First-principles data

[r²SCAN+U] monoclinic BaMn(PO4)ClF (P2_1/c): G-modulus = 41.7 GPa, E = 107 GPa, Poisson's ratio = 0.28, density = 4.24 g/cm3, bulk modulus = 78.0 GPa, universal anisotropy = 0.82
[r2SCAN] Sr2MgAg3Sn4 (P-4m2): G-modulus = 19.5 GPa, E = 52.2 GPa, Poisson's ratio = 0.34, density = 6.40 g/cm3, bulk modulus = 52.3 GPa, universal anisotropy = 0.42
[r2SCAN] monoclinic Ti4Co2Ga5 (P2/m): G-modulus = 79.8 GPa, E = 198 GPa, Poisson's ratio = 0.24, density = 6.69 g/cm3, bulk modulus = 128 GPa, universal anisotropy = 0.24
[r2SCAN] hexagonal SrLa2Si6 (P6/mmm): G-modulus = 20.9 GPa, E = 57.1 GPa, Poisson's ratio = 0.37, density = 4.48 g/cm3, bulk modulus = 72.3 GPa, universal anisotropy = 16
[r2SCAN] hexagonal YHf3N4 (P6_3/mmc): G-modulus = 163 GPa, E = 400 GPa, Poisson's ratio = 0.23, density = 11.5 g/cm3, bulk modulus = 243 GPa, universal anisotropy = 0.01
[r2SCAN] Cu2V2O7 (C2/c): G-modulus = 29.1 GPa, E = 73.5 GPa, Poisson's ratio = 0.26, density = 4.26 g/cm3, bulk modulus = 17.1 GPa, universal anisotropy = 14; vs measured: density = 3.869 g/cm³ (β (ziesite), calculated from X-ray cell), bulk modulus = 53.9 GPa (single crystal, single-crystal X-ray diffraction in helium)
[r2SCAN] hexagonal Sr2Ca3Si7 (P-62m): G-modulus = 40.3 GPa, E = 98.6 GPa, Poisson's ratio = 0.22, density = 2.91 g/cm3, bulk modulus = 59.1 GPa, universal anisotropy = 0.04
[r²SCAN+rVV10] triclinic C12H24CdCl6N4O2 (P-1): G-modulus = 7.1 GPa, E = 19.2 GPa, Poisson's ratio = 0.34, density = 1.89 g/cm3, bulk modulus = 18.0 GPa, universal anisotropy = 2.8
[r2SCAN] tetragonal SrZnIn3 (I4mm): G-modulus = 28.5 GPa, E = 71.2 GPa, Poisson's ratio = 0.25, density = 6.38 g/cm3, bulk modulus = 46.6 GPa, universal anisotropy = 0.07
[r2SCAN] cubic Tb4Ir7Ge6 (Im-3m): G-modulus = 104 GPa, E = 260 GPa, Poisson's ratio = 0.25, density = 13.7 g/cm3, bulk modulus = 172 GPa, universal anisotropy = 0.06
[r²SCAN+U] cubic AgMn7O12 (Im-3): G-modulus = 75.2 GPa, E = 201 GPa, Poisson's ratio = 0.34, density = 5.73 g/cm3, bulk modulus = 204 GPa, universal anisotropy = 0.03
[r²SCAN+rVV10] orthorhombic Zn(NH3)CO3 (Pna2_1): G-modulus = 10.2 GPa, E = 27.1 GPa, Poisson's ratio = 0.32, density = 2.59 g/cm3, bulk modulus = 22.8 GPa, universal anisotropy = 1.7
[r²SCAN+rVV10] triclinic Sr5Se7 (P-1): G-modulus = 16.8 GPa, E = 43.8 GPa, Poisson's ratio = 0.31, density = 4.37 g/cm3, bulk modulus = 36.4 GPa, universal anisotropy = 0.67
[r2SCAN] tetragonal AgCuAsO4 (I-4): G-modulus = 27.5 GPa, E = 72.8 GPa, Poisson's ratio = 0.32, density = 5.45 g/cm3, bulk modulus = 48.2 GPa, universal anisotropy = 2.2
[r2SCAN] YBiO4 (P2/c): G-modulus = 42.6 GPa, E = 116 GPa, Poisson's ratio = 0.36, density = 7.62 g/cm3, bulk modulus = 124 GPa, universal anisotropy = 3.4
[r²SCAN+rVV10] trigonal GeSb4Te6S (P-3m1): G-modulus = 22.2 GPa, E = 54.8 GPa, Poisson's ratio = 0.23, density = 6.16 g/cm3, bulk modulus = 31.5 GPa, universal anisotropy = 1.4
[r2SCAN] hexagonal BaAg4Al (P-6m2): G-modulus = 20.3 GPa, E = 55.2 GPa, Poisson's ratio = 0.36, density = 7.34 g/cm3, bulk modulus = 63.3 GPa, universal anisotropy = 0.09
[r2SCAN] cubic Zr6AgAu (Pm-3): G-modulus = 46.4 GPa, E = 123 GPa, Poisson's ratio = 0.32, density = 8.37 g/cm3, bulk modulus = 114 GPa, universal anisotropy = 0.63
[r2SCAN] Rb3HSe2O8 (C2/c): G-modulus = 11.7 GPa, E = 30.2 GPa, Poisson's ratio = 0.29, density = 3.75 g/cm3, bulk modulus = 23.6 GPa, universal anisotropy = 0.73
[r2SCAN] orthorhombic Pd3Pt3In2 (Pmmm): G-modulus = 51.7 GPa, E = 142 GPa, Poisson's ratio = 0.37, density = 14.6 g/cm3, bulk modulus = 188 GPa, universal anisotropy = 1.2
[r2SCAN] hexagonal Y2Ni3Si (P6_3/mmc): G-modulus = 65.8 GPa, E = 168 GPa, Poisson's ratio = 0.28, density = 6.83 g/cm3, bulk modulus = 126 GPa, universal anisotropy = 0.29
[r2SCAN] tetragonal SrAgIn3 (I4mm): G-modulus = 19.9 GPa, E = 52.4 GPa, Poisson's ratio = 0.32, density = 6.71 g/cm3, bulk modulus = 47.6 GPa, universal anisotropy = 0.48
[r2SCAN] inverse Heusler Fe2RhSi: G-modulus = 77.2 GPa, E = 208 GPa, Poisson's ratio = 0.35, density = 8.39 g/cm3, bulk modulus = 224 GPa, universal anisotropy = 1.6
[r2SCAN] monoclinic lanthanum sulfate (C2/c): G-modulus = 26.8 GPa, E = 68.8 GPa, Poisson's ratio = 0.29, density = 3.74 g/cm3, bulk modulus = 51.6 GPa, universal anisotropy = 1.1; vs measured: density = 3.6 g/cm³ (given as specific gravity)